Simulation summary

Q: What does PET-OMat-S (machine-learned potential) give for LiAuCl2 [P4/mmm, tetragonal] (remark: without LO-TO splitting)?
A: The highest-frequency Γ mode without LO–TO splitting is 206 1/cm.

Q: What does DFT (PBE) give for KSrCO3F [P-6m2] (-1% biaxial strain in the (0001) plane)?
A: The mean atomic volume is 16.5 A^3/atom.
As measured, unstrained KSrCO3F (P-6m2) has a volume of 16.07 Å³/atom (293 K, diffraction).

Task: estimate the PET-OMAD-S (machine-learned potential) result for FeB-type TiB (+1.6% biaxial strain in the (001) plane).
Answer: strain energy 7.543 meV/atom and mean in-plane stress σ∥ (positive = tensile) 7.068 GPa

Task: estimate the DFT (PBE) result for FeCo4 [I4/mmm, tetragonal] (+2% uniaxial strain along [100], other dimensions held).
Answer: density of electronic states g(E) within roughly 0.2 eV on either side of the Fermi level 0.944 states/eV per atom, spin polarization around the Fermi energy -61.86 % and maximum local spin moment 2.525 μB

Q: What does HSE06@PBE give for paraguanajuatite (Bi2Se3) (-0.8% biaxial strain in the (0001) plane)?
A: The theoretical band-gap energy is 0.55 eV.
In experiments on unstrained Bi2Se3 (tetradymite type, R-3m), the band gap is 0.28 eV.

Task: estimate the HSE06@PBE result for an atomically thin sheet of MgZnPI (+3% uniaxial strain in its plane, at right angles to a shortest lattice vector) (remark: doubtful).
Answer: electron affinity (EA) 1.91 eV

Task: estimate the DFT (PBEsol) result for orthorhombic Sb2O3 [Pccn, orthorhombic].
Answer: mean atomic volume 16.2 A^3/atom
Experimentally, it has a volume of 16.56 Å³/atom (diffraction).

Q: What does GW (G0W0 from PBE) give for defect chalcopyrite HgGa2Te4 [I-4]?
A: The theoretical direct band gap is 1.388 eV.

Task: estimate the DFT (PBE) result for PdAg5Sn2 [Pmm2, orthorhombic].
Answer: unit-cell parameter a 4.783 angstrom, length of lattice vector b 5.970 angstrom, cell length c 5.269 angstrom, mass density 9.748 g/cm³, average distance from each atom to its closest neighbor 2.904 angstrom and shortest center-to-vertex distance in the Pd coordination polyhedron 2.850 angstrom

Task: estimate the HSEsol result for cubic SrZrO3 [Pm-3m, cubic].
Answer: theoretical direct band gap 5.208 eV

Task: estimate the PET-OMAD-S (machine-learned potential) result for Hf4ZrC5 [R-3m].
Answer: shear modulus (VRH average) 156.8 GPa, Hill-averaged Young's modulus 381.6 GPa, elastic stiffness coefficient c11 424.9 GPa, elastic stiffness coefficient c12 110.5 GPa, elastic stiffness coefficient c13 137.9 GPa and elastic stiffness coefficient c33 396.2 GPa

Q: What does vdW-DF-cx give for RuIr2NbO8 [Cmm2]?
A: The density of electronic states g(E) within roughly 0.4 eV on either side of the Fermi level is 0.440 states/eV per atom and the maximum local spin moment is 0.000 μB.

Task: estimate the rev-vdW-DF2 result for GaBNSb [Pmm2, orthorhombic] (at 1.5 GPa).
Answer: mean atomic volume 16.3 A^3/atom

Q: What does HSEsol give for SrSnS3 [Pnma] (+3% uniaxial strain along [100]) (remark: doubtful: the step to a band edge, which was taken from another method's bands, may not hold here)?
A: The theoretical direct band gap is 1.875 eV.

Q: What does optB88-vdW give for RbBr [Pm-3m] (-2% biaxial strain in the (001) plane)?
A: The strain energy is 4.052 meV/atom and the mean in-plane stress σ∥ (positive = tensile) is -0.950 GPa.

Q: What does TASK give for TlBiSe2 [R-3m, rhombohedral]?
A: The directional harmonic mean hole mass ⟨1/mh*⟩⁻¹ is 0.213 m_e.